- NiCdZnSn [P3m1, trigonal], (11-20) slab, film thickness 8.4 Å: DFT (PBEsol) mean distance to the nearest neighbour 2.475 Å, distance between the film's outermost nuclei 6.585 Å, shortest distance between two atoms 2.404 Å
- β-SrSi₂, (110) slab, film thickness 7.8 Å: PBEsol+D3(BJ) work function 3.34 eV
- TaVN2 [P3], neutral Ta-on-V antisite (site 1 of 3), 36-atom cell, from the pure elements: DFT-LDA (remark: doubtful: it includes the strain energy of another functional's geometry) formation energy -0.64 eV
- Bi₄Sb₂Te₉ [C2/m, monoclinic]: PBE+D3(BJ) lattice constant a 20.29 Å, lattice constant b 4.347 Å, lattice constant c 14.21 Å, density 7.486 g/cm³, mean distance to the nearest neighbour 3.065 Å, β of the conventional cell 127.9 °
- NbW₂ [Fmmm, orthorhombic], (100) slab, film thickness 4.8 Å: DFT (PBE) work function 3.94 eV
- Fe₂Co₂PtNi [Amm2, orthorhombic]: DFT (PBE) (remark: doubtful: it includes the strain energy of another functional's geometry) formation energy -0.07 eV per atom
- TiAl [P-6m2], (11-20) surface, 4.3 Å film: DFT (PBEsol) theoretical band gap 0.00 eV; vs lab value: bulk TiAl (P4/mmm): band gap = 0 eV (metallic, no gap)
- LiF [Fm-3m], neutral Li vacancy, 54-atom cell: r2SCAN meta-GGA theoretical widest gap near the Fermi level 10.21 eV, theoretical gap between filled and empty levels 0.000 eV; vs lab value: undoped LiF (Fm-3m): band gap = 14.2 eV
- Mg₂AsI [R3m, rhombohedral], (11-20) slab, film thickness 6.7 Å: PW91 theoretical smallest direct gap 1.375 eV
- ordered W₀.₂₅Mo₀.₇₅N [P-3m1, trigonal]: DFT (PBEsol) density of states within about 0.4 eV of the Fermi level 0.386 states/eV per atom
- CrPtSe4 [P-3m1], Sb substituting for Se (next to 3 Cr), 1 in 16: LAK density of states within about 0.4 eV of the Fermi level 0.263 states/eV per atom, spin polarisation near the Fermi level 12.48 %, net spin moment of the cell 10.33 μB, largest spin moment on one atom 3.123 μB
- Ni2Au3Al3 [P4mm], (110) surface, 6.9 Å film: DFT (PBE) density of states within about 0.2 eV of the Fermi level 0.467 states/eV per atom